Simulation summary

Mo$_3$GeSi$_5$ in I4mm, No. 107; SCAN; electronic DOS in a window of about ±0.2 eV centered on the Fermi energy: 0.069 states/eV per atom
CrGaBr$_2$F in P4/mmm, No. 123, spin polarization neglected; r²SCAN (remark: doubtful: it includes the strain energy of another functional's geometry); ΔE vs. ferromagnetic start: 2948 meV per Cr atom
TiCo4Ir in F-43m; GGA-PBEsol; calculated E$_g$: 0.00 eV
Ru$_4$IrRhSi$_2$ in P-4m2, No. 115; PET-OMat-S (machine-learned potential); average volume per atom: 14.0 Å3/atom
CsAuF$_6$ (cesium hexafluoroaurate(V)) in R-3, No. 148; HSE (remark: doubtful); effective mass of electrons: 3.37 m_e
La$_5$Nb$_2$O$_{12}$ in C2/m, No. 12, uniaxial strain ∥ [100]: +2.25%; optPBE-vdW; electronic DOS in a window of about ±0.4 eV centered on the Fermi energy: 0.110 states/eV per atom
RbCs5As2 in P3m1; r²SCAN; G$_{VRH}$: 3.19 GPa; Young's modulus (Voigt–Reuss–Hill average): 8.73 GPa; C$_{11}$: 15.64 GPa; C$_{12}$: 12.16 GPa; C$_{13}$: 4.14 GPa; C$_{33}$: 27.25 GPa
SrMg$_3$SnN$_4$ in Cm, No. 8; WC; calculated min. direct gap: 0.813 eV
Nb$_3$Mo$_5$ in Imm2, No. 44; PET-OMAD-S (machine-learned potential); bulk modulus B$_0$: 216 GPa
Mn2Pd3Ge in P-3m1, at 6 GPa; rVV10; average volume per atom: 14.9 Å3/atom
ordered TiAuAl$_{0.5}$In$_{0.5}$ in P-4m2, No. 115; HSEsol+SOC (remark: without LO-TO splitting); top zone-centre optical mode: 313 cm^-1
YSc$_3$In$_2$N$_6$ in Amm2, No. 38; r²SCAN; cell length a: 4.646 angstrom; b-axis lattice constant: 4.647 angstrom; lattice constant c: 13.87 angstrom; crystal density: 5.964 g/cc; mean distance to the closest neighbouring atom: 2.254 angstrom; shortest In–neighbor distance in the first coordination shell: 2.280 angstrom
Hf$_3$IrAu$_2$Al$_3$ in P-62m, No. 189; PET-OMat-S (machine-learned potential); G$_{VRH}$: 63.79 GPa; Young's modulus (Voigt–Reuss–Hill average): 166.3 GPa; C$_{11}$: 210.3 GPa; C$_{12}$: 87.68 GPa; C$_{13}$: 118.0 GPa; C$_{33}$: 204.0 GPa
FeIn$_5$ in I4/mcm, No. 140; PET-OMat-S (machine-learned potential); bulk modulus B$_0$: 44 GPa
Pt$_3$Rh$_2$Al in Cmmm, No. 65, at the lattice parameters of Pt$_3$Cu$_2$Al; r²SCAN; Debye temperature from elastic wave velocities: 281.4 K
TiNi$_3$Au$_2$ in Cmmm, No. 65; r²SCAN; calculated E$_g$: 0.00 eV
Mg$_4$Nb$_2$O$_9$ in P321, No. 150, P321 atomic arrangement with 50% mixed pairs; HSE; crystal density: 4.240 g/cc; mean distance to the closest neighbouring atom: 1.931 angstrom; cell length a: 5.218 angstrom; lattice constant c: 14.19 angstrom
In3AlN2As2 in P3m1; PET-MAD-S 1.6 (machine-learned potential); ΔH$_f$: -0.07 eV per atom
ScSb$_3$Se$_4$TeS in Pm, No. 6, under 1.5 GPa; HSE06+D3; average volume per atom: 26.0 Å3/atom
AsSe$_2$ in C2/m, No. 12, under 8 GPa; r2SCAN+D3(BJ); average volume per atom: 19.9 Å3/atom
C$_{22}$H$_{32}$Te$_4$ in P-1, No. 2; r2SCAN+D3(BJ)-ATM; lowest ω$_{opt}$(Γ) (< 0 if imaginary): 21.04 cm^-1
SrS (strontium monosulfide) in Pm-3m, No. 221, under 1.5 GPa; GGA-PBEsol; average volume per atom: 22.8 Å3/atom; vs expt.: SrS (Fm-3m) at ambient pressure: volume = 27.26 Å³/atom (diffraction)
In$_2$Al$_5$P$_6$As in R3m, No. 160, (11-20) in-plane biaxial strain of +1.5%; GGA-PBEsol; calculated E$_g$: 1.04 eV
Mg$_2$TiSiN$_4$ in Pmc2$_1$, No. 26; SevenNet-l3i5 (machine-learned potential); ΔH$_f$: -1.23 eV per atom
In4NP2As in Pmm2, Pmm2 order with 29% unlike pairs; PET-OMat-S (machine-learned potential); average volume per atom: 24.1 Å3/atom
AlMoN$_2$ in Pmma, No. 51; MACE-MPA-0 (machine-learned potential); lowest ω$_{opt}$(Γ) (< 0 if imaginary): 125.9 cm^-1
CsCl-type plutonium selenide; vdW-DF2; ΔH$_f$: -1.48 eV per atom
TiMoCo$_3$Pt$_3$ in P-4m2, No. 115; PET-OMat-S (machine-learned potential); ΔH$_f$: -0.31 eV per atom
Cd$_2$CoHgTe$_4$ in Pmm2, No. 25; r²SCAN; average volume per atom: 32.9 Å3/atom
Zr$_4$Pt$_2$NiPd in P1, No. 1, P1 atomic arrangement with 67% mixed pairs; DFT-LDA; electronic DOS in a window of about ±0.4 eV centered on the Fermi energy: 0.822 states/eV per atom
In3BAs4 in R-3m, at 6 GPa; GGA-PBEsol; average volume per atom: 18.6 Å3/atom
CoNi2Si4 in R-3m, on the lattice of PtNi2Si4; r²SCAN; C$_{33}$: 268.5 GPa; C$_{44}$: 87.66 GPa; isotropic Poisson ratio (VRH): 0.281; longitudinal sound velocity v$_l$ (polycrystalline): 6.486 km s⁻¹; transverse elastic wave velocity in the polycrystal: 3.578 km s⁻¹; Debye temperature from elastic wave velocities: 497.7 K